Computed values

Re2AlB2 (space group Cmmm), neutral C interstitial, 25-atom cell by r²SCAN => largest shift of a host atom 0.263 Å
rhombohedral Sb (space group R-3m, no. 166), neutral vacancy (Va_Sb), simulation box of 32 atoms by GGA-PBE => density of states within about 0.4 eV of the Fermi level 0.348 states/eV per atom
K3NaTeSO8 (space group P3m1, no. 156) by GGA-PBEsol => formation energy -1.68 eV/atom
ordered AlP0.25Sb0.75 (space group Cm, no. 8) by DFT-LDA (remark: doubtful: it includes the strain energy of another functional's geometry) => formation energy -0.21 eV/atom
Mo3CrN4 (space group P-3m1, no. 164), neutral interstitial O atom (O_i), 32-atom supercell, referenced to the pure elements by GGA-PBEsol => formation energy 1.59 eV
C49-TiSi2, Ge substituting for Si (Ge_Si) (12-fold site), 25% Ge doping by GGA-PBE => density of states within about 0.4 eV of the Fermi level 0.294 states/eV per atom
PtSeTe(11-20) surface (space group P3m1, no. 156), slab thickness = 5.9 Å by GGA-PBE (remark: doubtful) => density of states within about 0.2 eV of the Fermi level 0.389 states/eV per atom
ordered RuGe0.5Si0.5(100) surface (space group P21, no. 4), slab thickness = 9.5 Å by HSE => calculated band gap 0.00 eV [experiment: bulk RuGe0.5Si0.5 (alloy, P213): band gap 0.2 eV (electrical transport)]
HfO2(100) surface (space group P42/nmc, no. 137), slab thickness = 3.6 Å by r²SCAN (remark: doubtful: it includes the strain energy of another functional's geometry) => surface energy 1.13 J/m2
NaScN2I2 (space group P4/mbm, no. 127) by r²SCAN => density of states within about 0.4 eV of the Fermi level 0.351 states/eV per atom
3C-SiC (space group F-43m), (110) surface, 9.3 Å film, hydrogen-capped by rSCAN => electron affinity 2.92 eV
Ge(001) surface (space group P43212, no. 96), slab thickness 7.1 Å, H-passivated by GGA-PBE => calculated smallest direct gap 1.495 eV
ordered In0.25Ga0.75P (space group P3m1, no. 156) by GGA-PBEsol => calculated band gap 0.75 eV
ZrSiO4(110) surface (space group F-43m, no. 216), slab thickness = 8.8 Å by GGA-PBEsol => ionization potential 5.90 eV
L21 Co2FeSi by WC => magnetic moment 1.31 μB/atom [experiment: saturation moment per atom 1.492 μB (L2_1 Heusler, 5 K, SQUID magnetometry)]
ordered Zn0.25Cd0.75P2 (space group C222, no. 21) by GGA-PBEsol => formation energy -0.12 eV/atom
W2Ag(010) surface (space group Fmmm, no. 69), slab thickness = 8.9 Å by EAM (force field) => surface energy 1.85 J/m2
TiGa3O6 (space group R3, no. 146) by GGA-PBE => magnetic moment 0.09 μB/atom
Hf3S4Se2 (space group C2/m), sheet, 2 layers by HSE06@PBE => electron affinity 4.77 eV
PtNi5(100) surface (space group Cmmm, no. 65), slab thickness = 5.4 Å by GGA-PBE => work function 4.97 eV
Cd2YBiO4Br2 (space group Pm, no. 6), S substituting for Br (S_Br) (2-fold site), 12.5% S doping by GGA-PBEsol => calculated widest gap near the Fermi level 2.434 eV, calculated gap between filled and empty levels 0.204 eV
ZrSnH3 (space group Cmcm, no. 63) by GGA-PBE => calculated band gap 0.00 eV
InGaO3 (space group R-3, no. 148) by r²SCAN => volume 11.1 Å³/atom [experiment: InGaO3 (P63/mmc): volume 11.42 Å³/atom (diffraction)]
Mg2GeSiN4 (space group Pc, no. 7) by PET-MAD-S 1.6 (machine-learned potential) => formation energy -1.08 eV/atom